At the r²SCAN level, Rh<sub>2</sub>Zr<sub>3</sub>Cd (Fmmm) shows an electronic density of states near the Fermi level (within about 0.2 eV) of 0.827 states/eV per atom.
According to GGA-PBEsol, CuO (P42/mmc) has an electronic density of states near the Fermi level (within about 0.2 eV) of 0.559 states/eV per atom, an average v<sub>F</sub> of 2.962 10⁵ m/s, an isotropic shear modulus μ (Hill approximation) of 23.10 GPa, a Hill-averaged Young's modulus of 66.25 GPa, a C<sub>11</sub> of 222.2 GPa and a C<sub>12</sub> of 91.74 GPa. Experiment gives CuO (C2/c) a shear modulus of 47 GPa (polycrystal, measured elastic data extrapolated to full density) and a Young's modulus of 125 GPa (polycrystal, measured elastic data extrapolated to full density).